C7H7NS4W (P-1): calculated and measured properties

Volume: lab: 13.30 Å³/atom (296 K, diffraction) | calculated: r2SCAN+rVV10 12.78 Å³/atom